Simulation summary

In the lab, Ti2Y2O7 (Fd-3m) shows a C44 of 97.2 GPa (at room temperature, by resonant ultrasound spectroscopy, on a single crystal).
Q: What does BEEF-vdW give for pyrochlore Ti2Y2O7?
A: The elastic constant C33 is 327 GPa, the elastic constant C44 is 91.8 GPa and the elastic constant C66 is 91.8 GPa.

Q: What does HSE06+D3 give for Na2CdSnS4 (C2)?
A: The formation enthalpy is -0.92 eV atom⁻¹.

Task: estimate the r²SCAN+D3 result for D022 Al3Nb.
Answer: V/N 15.5 Å3/atom

In experiments on K2Se (Fm-3m), a = 7.692 Å (antifluorite).
Task: estimate the r²SCAN0 result for antifluorite K2Se.
Answer: lattice parameter a 7.666 angstrom

Q: What does LDA give for Fe2P (P-62m)?
A: The elastic constant C33 is 445 GPa, the elastic constant C44 is 147 GPa and the elastic constant C66 is 90.9 GPa.

In experiments on LiBr (Fm-3m), the shear modulus is 15.06 GPa (rock salt, 295 K, Hill average of single-crystal elastic constants, ultrasonic pulse), the Young's modulus is 37.67 GPa (NaCl structure, polycrystal, 298 K, Voigt-Reuss-Hill average of single-crystal constants, from single-crystal elastic constants), the Poisson's ratio is 0.256 (298 K, isotropic value quoted from compiled elastic data), the C11 is 39.4 GPa (single crystal, 298 K) and the C12 is 18.9 GPa (NaCl type, single crystal, 300 K, adiabatic).
Task: estimate the rev-vdW-DF2 result for rock-salt LiBr (Fm-3m).
Answer: polycrystalline shear modulus G 18.6 GPa, isotropic Young's modulus 45.7 GPa, ν (polycrystalline) 0.225, elastic constant C11 49.5 GPa, elastic constant C12 16.7 GPa and elastic constant C13 16.7 GPa

In experiments on Ni2P (P-62m), a = 5.857 Å (Fe2P type, XRD).
Task: estimate the rev-vdW-DF2 result for transjordanite (Ni2P).
Answer: lattice parameter a 5.858 angstrom and lattice parameter c 3.356 angstrom

In the lab, Ga3Fe (P42/mnm) shows a volume of 16.12 Å³/atom (diffraction).
Task: estimate the RPBE result for Ga3Fe (P4_2/mnm).
Answer: V/N 16.6 Å3/atom

Q: What does HSEsol give for α-NiS (P63/mmc)?
A: The calculated minimum direct energy gap is 2.33 eV.

When ZrB2 (P6/mmm) is measured, the formation enthalpy is -322.59 kJ/mol (298 K).
Task: estimate the r²SCAN+D4 result for AlB2-type ZrB2.
Answer: formation enthalpy -1.10 eV atom⁻¹

As measured, Fe2CdO4 (Fd-3m) has a formation enthalpy of -1069.8 kJ/mol.
Q: What does r²SCANh give for spinel Fe2CdO4 (Fd-3m)?
A: The formation enthalpy is -1.64 eV atom⁻¹.

In experiments on Ga2O3 (C2/m), the formation enthalpy is -260.3 kcal/mol, or -2.258 eV/atom (β, 298 K).
Task: estimate the r²SCAN+rVV10 result for β-Ga2O3 (C2/m).
Answer: formation enthalpy -2.15 eV atom⁻¹

Task: estimate the PBE result for thio-LISICON Li4GeS4.
Answer: formation enthalpy -1.08 eV atom⁻¹

Task: estimate the r²SCAN0 result for lorándite TlAsS2.
Answer: formation enthalpy -0.34 eV atom⁻¹

Experimentally, Ni2MnSn (Fm-3m) has a volume of 13.91 Å³/atom (diffraction).
Q: What does vdW-DF2 give for Heusler Ni2MnSn (Fm-3m)?
A: The V/N is 15.1 Å3/atom.

Experimentally, FeCo2Si (Fm-3m) has a = 5.64 Å (L2_1 Heusler, powder X-ray diffraction).
Q: What does r²SCAN+D4 give for FeCo2Si (Fm-3m)?
A: The lattice parameter a is 5.585 angstrom.

Task: estimate the vdW-DF2 result for CaTiSiO5 (C2/c).
Answer: lattice parameter a 6.707 angstrom, lattice constant b 8.871 angstrom, lattice parameter c 7.176 angstrom and angle β between lattice vectors a and c 114.03 degrees

Experimentally, TlSbS2 (P-1) has a volume of 26.66 Å³/atom (diffraction).
Task: estimate the r²SCAN0 result for weissbergite (TlSbS2) (P-1).
Answer: V/N 28.1 Å3/atom

In the lab, Zn2Zr (Fd-3m) shows a Debye temperature of 327 K (cubic Laves phase, MgCu2 type, polycrystal, calorimetric, at 0 K, zero field).
Task: estimate the revPBE result for C15 Zn2Zr (Fd-3m).
Answer: longitudinal sound velocity 5.00 km/s, vT 2.91 km/s and Debye temperature θD 371 K

Measurements on PbSe (Fm-3m) find a smallest direct gap of 0.29 eV (rocksalt, 300 K).
Task: estimate the PBE0 result for rock-salt PbSe (Fm-3m) (on the r2SCAN+rVV10 structure).
Answer: calculated minimum direct energy gap 1.27 eV

As measured, EuTe (Fm-3m) has a band gap of 2.0 eV (4f-5d, optical spectroscopy).
Task: estimate the r²SCAN0 result for rock-salt EuTe (Fm-3m).
Answer: calculated electronic band gap 2.49 eV

Measurements on CdF2 (Fm-3m) find a volume of 13.03 Å³/atom (diffraction).
Q: What does PBE give for fluorite CdF2 (Fm-3m)?
A: The V/N is 13.7 Å3/atom.

When BeSO4 (I-4) is measured, the formation enthalpy is -288.05 kcal/mol (α, 298 K).
Task: estimate the B3LYP result for α-BeSO4.
Answer: formation enthalpy -1.95 eV atom⁻¹

In the lab, ZrCa3Si2O9 (P21/c) shows a volume of 13.05 Å³/atom (diffraction).
Task: estimate the PBE+D3 result for baghdadite (ZrCa3Si2O9).
Answer: V/N 13.1 Å3/atom